[DFT-r2SCAN] Bi2 Ca1 Ge2 (space group P2₁/m, no. 11): volume = 30.1 Å³/atom
[DFT-HSE06] Ba1 O6 Os2 (space group P-31m, no. 162): volume = 15.2 Å³/atom
[DFT-r2SCAN] B1 Ba1 Na1 O3 (space group C2/m, no. 12): volume = 13.5 Å³/atom [expt.: volume = 13.51 Å³/atom (diffraction)]
[r2SCAN+U] Cr1 Fe1 Mo1 O6 (space group P2₁/c, no. 14): volume = 10.6 Å³/atom
[DFT-PBEsol] La1 N2 Ti1 (space group P4/nmm, no. 129): volume = 14.0 Å³/atom
[rev-vdW-DF2] Al1 P1 S4 (space group P-42c, no. 112): volume = 24.0 Å³/atom [expt.: Al1 P1 S4 (P222): volume = 23.99 Å³/atom (diffraction)]
[DFT-r2SCAN] N6 Nb1 Ta1 Zr4 (space group R3m, no. 160): volume = 11.5 Å³/atom
[DFT-r2SCAN] C1 Mn7 (space group C2/m, no. 12): volume = 13.2 Å³/atom